First-principles data

Calculations on AgGaAsCl (I2_12_12_1, orthorhombic) with rSCAN yield a calculated direct gap Eg,dir of 1.020 eV. With PBEsol, we obtain for InGaN2 (P3m1) (-3% biaxial strain in the (11-20) plane) (remark: doubtful: the gap is so narrow that the bands may be crossed or inverted) a calculated direct gap Eg,dir of 0.141 eV. When In0.5Ga0.5N (alloy, wurtzite, P63mc) is measured, the band gap is 1.75 eV (film, 295 K, optical absorption). With rev-vdW-DF2, we obtain for Sn2Ge2SeTe3 (Pm, monoclinic) (+0.5% biaxial strain in the (001) plane) a calculated direct gap Eg,dir of 0.449 eV. With PBEsol, we obtain for MgZn4O5 (R3m, rhombohedral) (+0.5% biaxial strain in the (0001) plane) a calculated direct gap Eg,dir of 0.902 eV. In the lab, Zn0.8Mg0.2O (alloy, Fm-3m) shows a smallest direct gap of 4.73 eV (film, abstract says band gap). Calculations on MgBi2SnO6 (Cm, monoclinic) (at 2.5 GPa) with HSE06 (remark: doubtful: the step to a band edge, which was taken from another method's bands, may not hold here) yield a calculated direct gap Eg,dir of 4.321 eV. With r2SCAN, we obtain for Ge3Si5 (Cm, monoclinic) (+3% biaxial strain in the (100) plane) a calculated direct gap Eg,dir of 0.520 eV. Calculations on Cu2GaAlO4 (P-3m1, trigonal) (+3.6% biaxial strain in the (10-10) plane) with GW (G0W0@PBE) yield a calculated direct gap Eg,dir of 3.014 eV. With PBEsol0, we obtain for zinc germanium nitride (R3m, rhombohedral) a calculated direct gap Eg,dir of 1.110 eV. Measurements on ZnGeN2 (Pna21) find a band gap of 3.3 eV (approximate value). Calculations on zinc-blende InP (F-43m) with PBE yield a calculated direct gap Eg,dir of 0.420 eV. Experiment gives InP (F-43m) a band gap of 1.34 eV (zincblende, 300 K, direct). Calculations on a 2D sheet of CdMgCl4 (+0.8% biaxial strain in its plane) with PBE yield a calculated direct gap Eg,dir of 4.155 eV. Calculations on Sn2GeSiO8 (Cmm2, orthorhombic) (-4.5% uniaxial strain along [001], other dimensions held) with PBEsol+D3(BJ) yield a calculated direct gap Eg,dir of 2.120 eV. Calculations on CaCdZn2O4 (Amm2) (-1.5% biaxial strain in the (010) plane) with r2SCAN yield a calculated direct gap Eg,dir of 1.221 eV. Calculations on K4AlTaCl12 (R-3m, rhombohedral) with LAK yield a calculated direct gap Eg,dir of 1.746 eV. With HSE06@PBE, we obtain for MoSeTe (P-6m2, hexagonal) (+1% biaxial strain in the (0001) plane) a calculated direct gap Eg,dir of 1.033 eV. Calculations on In2GeSiO7 (Cm, monoclinic) with PBEsol+D3(BJ) yield a calculated direct gap Eg,dir of 2.171 eV. Calculations on hafnium titanate (P-4m2, tetragonal) (on the lattice of HfZrO4) with optB88-vdW yield a calculated direct gap Eg,dir of 2.228 eV. Calculations on rutile titania with GW (G0W0@PBE) yield a calculated direct gap Eg,dir of 3.203 eV. As measured, it has a smallest direct gap of 3.2 eV (rutile). With HSEsol, we obtain for LuAl3O6 (R3, rhombohedral) (-1.6% uniaxial strain along [1-100]) a calculated direct gap Eg,dir of 6.757 eV. Calculations on KLaZr2O6 (Imm2, orthorhombic) with HSE06@PBE yield a calculated direct gap Eg,dir of 5.739 eV. Calculations on C3Si (P-4m2, tetragonal) (+1% biaxial strain in the (001) plane) with HSE06 yield a calculated direct gap Eg,dir of 2.766 eV. With PBEsol, we obtain for 6H-SiC (P63mc) (started as P63mc (form 1)) a calculated direct gap Eg,dir of 3.026 eV. When SiC (3C, F-43m) is measured, the smallest direct gap is 6.0 eV (298 K). Calculations on Ga4Te3S (P3m1, trigonal) (-1% biaxial strain in the (0001) plane) with MS2 yield a calculated direct gap Eg,dir of 0.684 eV. Calculations on AlLuO3 (P3m1) with revPBE yield a calculated direct gap Eg,dir of 2.354 eV. Calculations on W4S7Te (Cm) (+1.6% uniaxial strain along [100]) with HSE06@PBE yield a calculated direct gap Eg,dir of 1.992 eV. With HSE06@PBE, we obtain for beta-platinum(IV) oxide (Pnnm, orthorhombic) (+1.2% biaxial strain in the (001) plane) a calculated direct gap Eg,dir of 1.818 eV. With LDA, we obtain for LaYSc2O6 (Cm) (+1% biaxial strain in the (001) plane) a calculated direct gap Eg,dir of 3.458 eV. With GW (G0W0@PBE), we obtain for Sc3InN4 (Cmmm, orthorhombic) (-1% uniaxial strain along [001]) a calculated direct gap Eg,dir of 1.708 eV. Calculations on InAlSb2 (P-4m2, tetragonal) (at 4 GPa) with WC yield a calculated direct gap Eg,dir of 0.818 eV. With PBEsol, we obtain for Y2Sc2InN5 (I4/mmm) a calculated direct gap Eg,dir of 0.188 eV. Calculations on GaAl2N3 (P-3m1, trigonal) with LDA yield a calculated direct gap Eg,dir of 2.373 eV. Experiment gives GaAl2N3 (alloy, P63mc) a band gap of 4.87 eV (film, optical transmittance and reflectance). With PBE0@PBE, we obtain for Cs2SnGeBr6 (P4/m) (on the lattice of Cs2SnGeI6) a calculated direct gap Eg,dir of 2.339 eV. When unstrained Cs2SnGeBr6 (alloy, Pm-3m) is measured, the band gap is 1.9 eV (diffuse reflectance). With HSE06, we obtain for TiSn3S7Se (P3m1) a calculated direct gap Eg,dir of 0.936 eV.